Simulation summary

NaBC [P63/mmc, hexagonal], +3% biaxial strain in the (0001) plane by r2SCAN meta-GGA → lowest zone-center optical phonon frequency (negative if imaginary) 159.4 cm^-1, average high-frequency dielectric constant 8.050, mean long-wavelength refractive index 2.837
CaPdAl6 [P4/mmm], -1.6% biaxial strain in the (001) plane by DFT (PBEsol) → lowest zone-center optical phonon frequency (negative if imaginary) 102.0 cm^-1
Rh2CdZn3 [Cmmm] by HSE06 hybrid DFT → lowest zone-center optical phonon frequency (negative if imaginary) 102.1 cm^-1
GeSiC [Imm2], +3% uniaxial strain along [100] by PET-OMAD-S (machine-learned potential) → lowest zone-center optical phonon frequency (negative if imaginary) 122.0 cm^-1
ScHf2Rh3 [P4/mmm, tetragonal] by DFT (PBEsol) → lowest zone-center optical phonon frequency (negative if imaginary) 61.64 cm^-1
tetragonal lanthanum vanadate by PET-OMAD-S (machine-learned potential) → lowest zone-center optical phonon frequency (negative if imaginary) 78.96 cm^-1
KIrTe2 [P-3m1, trigonal] by PBEsol0 → lowest zone-center optical phonon frequency (negative if imaginary) 93.27 cm^-1
Mo2P3 [P-6m2, hexagonal], +2.25% biaxial strain in the (0001) plane by HSE06 hybrid DFT → lowest zone-center optical phonon frequency (negative if imaginary) 147.1 cm^-1
MgHfN2 [R-3m, rhombohedral], at 5 GPa by DFT (PBEsol) → lowest zone-center optical phonon frequency (negative if imaginary) 172.4 cm^-1
In3Al2P2Sb3 [R3m, rhombohedral], +1.5% biaxial strain in the (0001) plane by DFT (PBEsol) → lowest zone-center optical phonon frequency (negative if imaginary) 29.28 cm^-1
RaInO6I [P312, trigonal], on the lattice of RaAlO6I by r2SCAN+D4 → lowest zone-center optical phonon frequency (negative if imaginary) 46.73 cm^-1, average high-frequency dielectric constant 3.231, mean long-wavelength refractive index 1.797, linear birefringence (e-ray index minus o-ray index) -0.018
NiAs-type vanadium monosulfide by r2SCAN meta-GGA → lowest zone-center optical phonon frequency (negative if imaginary) 192.9 cm^-1
InGa3P2Sb2 [R3m, rhombohedral], on the lattice of InGa3As2Sb2 by PET-OMat-S (machine-learned potential) → lowest zone-center optical phonon frequency (negative if imaginary) 34.91 cm^-1
TaRhRu [P63/mmc] by PET-OMat-S (machine-learned potential) → lowest zone-center optical phonon frequency (negative if imaginary) 17.11 cm^-1
MnPtCoNi5 [P4/mmm, tetragonal] by SevenNet-0 (machine-learned potential) → lowest zone-center optical phonon frequency (negative if imaginary) 103.4 cm^-1
Ga4PAsSb2 [Pmm2], -1.5% uniaxial strain along [010] by DFT (PBEsol) → lowest zone-center optical phonon frequency (negative if imaginary) 52.31 cm^-1
NaAlP2Se3S3 [P1, triclinic] by r2SCAN+D3(BJ) → lowest zone-center optical phonon frequency (negative if imaginary) 71.86 cm^-1
barium nickelate (BaNiO3) [P63mc, hexagonal], +1.5% uniaxial strain along [11-20] by DFT (PBEsol) → lowest zone-center optical phonon frequency (negative if imaginary) 42.21 cm^-1
half-Heusler titanium cobalt antimonide [F-43m, cubic], +1.6% biaxial strain in the (001) plane by DFT (PBEsol) → lowest zone-center optical phonon frequency (negative if imaginary) 221.9 cm^-1, orientation-averaged phonon thermal conductivity at 300 K 21.10 W m⁻¹ K⁻¹, κ_L perpendicular to c at 300 K 20.52 W m⁻¹ K⁻¹, lattice contribution to the c-axis thermal conductivity at 300 K 22.27 W m⁻¹ K⁻¹, directionally averaged lattice thermal conductivity at 300 K without isotope scattering 21.63 W m⁻¹ K⁻¹ [measured: unstrained TiCoSb (F-43m): thermal conductivity = 25 W/(m K) (300 K), thermal conductivity = 19 W/(m K) (polycrystal, 295 K)]
Rb2Cu2HfS4 [C222], -1.5% uniaxial strain along [001] by DFT (PBEsol) → lowest zone-center optical phonon frequency (negative if imaginary) 52.49 cm^-1
CaSc2Rh3 [P4/mmm, tetragonal] by PET-OMat-S (machine-learned potential) → lowest zone-center optical phonon frequency (negative if imaginary) 79.34 cm^-1
BClBrI [P21/m] by r2SCAN+D3(BJ) → lowest zone-center optical phonon frequency (negative if imaginary) 22.08 cm^-1
CdZn2SeTe2 [Imm2, orthorhombic] by r2SCAN meta-GGA → lowest zone-center optical phonon frequency (negative if imaginary) 48.22 cm^-1, orientation-averaged phonon thermal conductivity at 300 K 7.183 W m⁻¹ K⁻¹, directionally averaged lattice thermal conductivity at 300 K without isotope scattering 7.367 W m⁻¹ K⁻¹
Pb4CGe3 [P-4m2], +3% biaxial strain in the (001) plane, other dimensions held by MACE-MPA-0 (machine-learned potential) → lowest zone-center optical phonon frequency (negative if imaginary) 31.52 cm^-1
Co3NiRu4 [Im-3m, cubic], on the lattice of Co3NiMn4 by DFT (PBEsol) → lowest zone-center optical phonon frequency (negative if imaginary) -207.3 cm^-1
BaZn3Al [I4mm] by DFT (PBEsol) → lowest zone-center optical phonon frequency (negative if imaginary) 56.31 cm^-1
Cu2CaGeS2Te2 [Fmm2, orthorhombic] by r2SCAN meta-GGA → lowest zone-center optical phonon frequency (negative if imaginary) 57.45 cm^-1
Ba6Sr2MgCa3 [Imm2] by DFT (PBEsol) → lowest zone-center optical phonon frequency (negative if imaginary) 25.83 cm^-1
YHf2Rh3 [P4/mmm, tetragonal] by PET-OMAD-S (machine-learned potential) → lowest zone-center optical phonon frequency (negative if imaginary) 51.50 cm^-1
In5As4Sb [I-4m2] by GFN1-xTB (tight binding) → lowest zone-center optical phonon frequency (negative if imaginary) -27.34 cm^-1
Rb2Cu2SSe [Amm2, orthorhombic], on the lattice of Cs2Cu2SSe by r2SCAN+D3(BJ)-ATM → lowest zone-center optical phonon frequency (negative if imaginary) 31.64 cm^-1, average high-frequency dielectric constant 3.791, mean long-wavelength refractive index 1.947
Sc3Cu2Zn [P4/mmm], -1% uniaxial strain along [110] by r2SCAN meta-GGA → lowest zone-center optical phonon frequency (negative if imaginary) 102.8 cm^-1